DFT results

According to RPBE, Mn₂ZrTiO₆ (manganese zirconium titanium oxide) (R3) (ε_biax = +3.6% in the (0001) plane, all other strains zero) (remark: not the ground state) has a net magnetic moment μ of 1.00 μB/atom.
According to DFT (PBEsol), B1 C2 Ga1 Na2 (P6̄m2) has a cell volume per atom of 12.4 Å³/atom.
At the MACE-MPA-0 (machine-learned potential) level, As5 Hf5 O2 (C2/m) shows a cell volume per atom of 17.1 Å³/atom.
At the DFT (LDA) level, C1 Hf1 N4 Zr4 (R3̄m) shows a lattice parameter along the a axis of 3.212 angstrom, a length of lattice vector c of 39.35 angstrom, a theoretical density of 8.664 g cm⁻³, a mean nearest-neighbour distance of 2.257 angstrom, a shortest Hf–neighbor distance in the first coordination shell of 2.237 angstrom and a maximum first-shell Hf–neighbour separation r_max of 2.237 angstrom.
According to DFT (r2SCAN), ordered CGe₂.₅Si₂.₅ (P3m1) has a DOS near EF (about ±0.4 eV) of 0.086 states/eV per atom.
At the r2SCANh level, AlInO₃ (aluminum indium oxide) (R3c) shows a theoretical band gap of 3.94 eV.
At the PBE+D3(BJ) level, ordered GaSe₀.₅S₀.₅ (R3m) shows a cell volume per atom of 22.9 Å³/atom.
According to DFT (PBE), RhCo (R-3m) (+3% biaxial strain in the (0001) plane) has a lattice parameter along the a axis of 2.720 angstrom, a length of lattice vector c of 12.51 angstrom, a theoretical density of 10.06 g cm⁻³, a mean nearest-neighbour distance of 2.610 angstrom, a shortest Rh–neighbor distance in the first coordination shell of 2.610 angstrom and a maximum first-shell Rh–neighbour separation r_max of 2.720 angstrom.
At the MACE-MPA-0 (machine-learned potential) level, As1 O6 Pb2 Sc1 (P4/mmm) (remark: without LO-TO splitting) shows a highest-frequency Γ mode without LO–TO splitting of 678 1/cm.
According to GLLB-SC, AuScSn₂O₆ (gold scandium tin oxide) (Pmm2) has a theoretical Eg (direct) of 2.291 eV.
At the PET-OMAD-S (machine-learned potential) level, ordered Hf₀.₇₅Zr₀.₂₅N (C2/m) (C2/m-type order, 46% pairs of dissimilar atoms) shows a cell volume per atom of 11.5 Å³/atom.
According to SCAN, Al2 B3 In1 N6 (P3m1) has an average electron effective mass of 0.92 mₑ.
At the DFT (PBEsol) level, Hf1 Mg1 O6 Sr1 Ti1 (F4̄3m) (pressurized to 2 GPa) shows a theoretical Eg (direct) of 1.692 eV.
At the DFT (PBE) level, B1 LaAs shows a bulk modulus of 66 GPa. Experiment gives it a bulk modulus of 92 GPa.
At the MACE-MPA-0+D3(BJ) (machine-learned potential) level, LuYAl₂O₆ (lutetium yttrium aluminum oxide) (Imm2) shows a frequency of the lowest Γ-point optical mode (negative values denote imaginary frequencies) of 73.74 1/cm.
According to non-SCC DFTB (tight binding), quartz (SiO₂) (P3₂21) (remark: without LO-TO splitting) has a highest-frequency Γ mode without LO–TO splitting of 1178 1/cm. In the lab, it shows a highest zone-centre phonon of 1157 cm⁻¹ (1.5 K, infrared reflectivity fit).
According to SCAN, W₂B (tungsten boride) (I4/mcm) (ε_biax = -1% in the (001) plane) has a DOS near EF (about ±0.2 eV) of 0.506 states/eV per atom.
According to DFT (PBEsol), FeNiSi4 (P4/mmm) has a cell volume per atom of 12.7 Å³/atom.
According to DFT (PBEsol), TlLi3H8N4 (I-4) has an average electron effective mass of 1.29 mₑ.
At the DFT (PBE) level, MgTaNbO₆ (magnesium tantalum niobium oxide) (P4₂nm) shows a theoretical Eg (direct) of 2.625 eV.
At the DFT (LDA) level, LaNiGa2 (Cmmm) shows a cell volume per atom of 18.7 Å³/atom.
According to DFT (r2SCAN), ZrPtSi (Pnma) has a cell volume per atom of 16.4 Å³/atom. Experimentally, it has a volume of 16.17 Å³/atom (295 K, diffraction).
At the DFT (LDA) level, TaVSe₅ (tantalum vanadium selenide) (I4mm) (remark: doubtful: it includes the strain energy of another functional's geometry) shows a ΔEf of -0.06 eV/atom.
According to PBE+U, Fe1 Ge3 O8 Rb1 (C2) has a largest local spin magnetic moment μ_spin of 4.250 Bohr magnetons.